DFT results

[GGA-PBE] ZrCu2Cd in #225: unit cell dimension a = 6.404 Å, density = 8.363 g/cm3, mean distance to the closest neighbouring atom = 2.773 Å, shortest interatomic distance d_min = 2.773 Å
[GGA-PBEsol] V2InC in P63/mmc, Cl substituting for C, under +1.5% of biaxial strain in the (0001) plane (on the ordered crystal's own axes), 12.5% Cl: unit cell dimension a = 3.029 Å, unit cell dimension c = 13.45 Å, average nearest-neighbor distance at the 6-coordinate dopant site = 2.203 Å, lattice volume change on a per-atom basis = 1.021 %
[r2SCAN meta-GGA] nickeline (nickel monoarsenide) in #194: unit cell dimension a = 3.602 Å, unit cell dimension c = 5.009 Å, density = 7.883 g/cm3, mean distance to the closest neighbouring atom = 2.428 Å, shortest interatomic distance d_min = 2.428 Å; vs experiment: a = 3.619, c = 5.025 Å (nickeline), density = 7.78 g/cm³ (nickeline, specific gravity)
[r2SCAN meta-GGA] Ti8N5 in P-4m2, F substituting for N (site 2 of 4), 1 in 10: unit cell dimension a = 4.213 Å, unit cell dimension c = 8.586 Å, average nearest-neighbor distance at the 6-coordinate dopant site = 2.213 Å, lattice volume change on a per-atom basis = 1.116 %
[GGA-PBEsol] MgTa2O6 in Pmn21: unit cell dimension a = 7.497 Å, unit cell dimension b = 5.491 Å, unit cell dimension c = 5.151 Å
[rev-vdW-DF2] ordered W0.5Mo0.5SeTe in #156, Nb_W defect, site fraction 1/4: unit cell dimension a = 3.443 Å, unit cell dimension c = 13.44 Å, average nearest-neighbor distance at the 6-coordinate dopant site = 2.674 Å, lattice volume change on a per-atom basis = 0.317 %
[GGA-PBEsol] Ba2ZrSnP2Cl2, nanosheet (remark: doubtful: the result may have an error that comes from the set-up or the analysis): unit cell dimension a = 4.640 Å
[GGA-PBE] ScAl3C3 in #194, Sn_Al defect (4-fold site), site fraction 1/24: unit cell dimension a = 3.371 Å, unit cell dimension c = 16.86 Å, average nearest-neighbor distance at the 4-coordinate dopant site = 2.183 Å, lattice volume change on a per-atom basis = 1.082 %
[r2SCAN meta-GGA] Th3Al2 in #127, Sr_Th defect (14-fold site), site fraction 1/18 (remark: doubtful: the cell's symmetry or starting geometry may have kept it from a lower structure): unit cell dimension a = 8.584 Å, unit cell dimension c = 3.791 Å, average nearest-neighbor distance at the 14-coordinate dopant site = 3.703 Å, lattice volume change on a per-atom basis = 1.336 %
[rVV10] ordered MoS1.5Te0.5 in #156: unit cell dimension a = 3.306 Å, unit cell dimension c = 12.86 Å
[GGA-PBE] ordered HgSe0.4Te0.6 in #8, Ga_Hg defect (site 5 of 5), site fraction 1/15: unit cell dimension a = 7.973 Å, unit cell dimension b = 4.597 Å, unit cell dimension c = 18.83 Å, average nearest-neighbor distance at the 4-coordinate dopant site = 2.697 Å, lattice volume change on a per-atom basis = -0.449 %
[r2SCAN meta-GGA] orthorhombic MgSiN2 in Pna21: unit cell dimension a = 5.269 Å, unit cell dimension b = 6.447 Å, unit cell dimension c = 4.982 Å; vs experiment: a = 5.272, b = 6.473, c = 4.986 Å (300 K, time-of-flight neutron powder diffraction, on the paper's own axes)
[GGA-PBEsol] ordered Sn0.5Si0.5O2 in #65: unit cell dimension a = 6.280 Å, unit cell dimension b = 6.438 Å, unit cell dimension c = 2.957 Å
[GGA-PBEsol] ordered Sn0.25Ge0.75 in #115: unit cell dimension a = 4.168 Å, unit cell dimension c = 5.918 Å
[GGA-PBE] Co3ZnSi5 in P3m1: unit cell dimension a = 3.797 Å, unit cell dimension c = 9.592 Å, density = 5.304 g/cm3, mean distance to the closest neighbouring atom = 2.320 Å, shortest interatomic distance d_min = 2.286 Å
[DFT-LDA] GeLuScTiO6 in #146, Hf_Lu defect, site fraction 1/4: unit cell dimension a = 5.276 Å, unit cell dimension c = 14.69 Å, average nearest-neighbor distance at the 6-coordinate dopant site = 2.097 Å, lattice volume change on a per-atom basis = -0.720 %
[rev-vdW-DF2] WSeTe in #187, Sc_W defect (next to 6 Se), site fraction 1/8: unit cell dimension a = 3.474 Å, unit cell dimension c = 13.39 Å, average nearest-neighbor distance at the 6-coordinate dopant site = 2.655 Å, lattice volume change on a per-atom basis = 1.745 %
[GGA-PBEsol] alpha-Ga2O3 in R-3c: unit cell dimension a = 5.006 Å, unit cell dimension c = 13.46 Å, density = 6.394 g/cm3, mean distance to the closest neighbouring atom = 1.932 Å, shortest interatomic distance d_min = 1.932 Å; vs experiment: a = 4.98, c = 13.49 Å (corundum type), density = 6.44 g/cm³ (alpha)
[GGA-PBE] zirconium(IV) oxide in #68, ε_biaxial = -3.6%, strain plane (110): unit cell dimension a = 4.939 Å, unit cell dimension b = 5.175 Å, unit cell dimension c = 5.090 Å
[GGA-PBEsol] NaTlGeF6 in #216: unit cell dimension a = 8.289 Å, density = 4.829 g/cm3, mean distance to the closest neighbouring atom = 2.004 Å, shortest interatomic distance d_min = 1.825 Å
[GGA-PBE] In2GaSe3, sheet: unit cell dimension a = 3.980 Å, unit cell dimension b = 20.71 Å, mean distance to the closest neighbouring atom = 2.599 Å, distance between the outermost atomic planes = 5.374 Å, average distance between Se and its 3 nearest neighbours = 2.620 Å
[DFT-LDA] HfMoCN in #156: unit cell dimension a = 2.950 Å, unit cell dimension c = 5.695 Å, density = 11.63 g/cm3, mean distance to the closest neighbouring atom = 2.184 Å, shortest interatomic distance d_min = 2.145 Å
[GGA-PBE] rock-salt PbTe in Fm-3m: unit cell dimension a = 6.567 Å; vs experiment: a = 6.462 Å (298 K)
[GGA-PBE] ordered KTa0.5Nb0.5O3 in #225, Mo_Ta defect, site fraction 1/4: unit cell dimension a = 8.037 Å, average nearest-neighbor distance at the 6-coordinate dopant site = 1.974 Å, lattice volume change on a per-atom basis = -0.648 %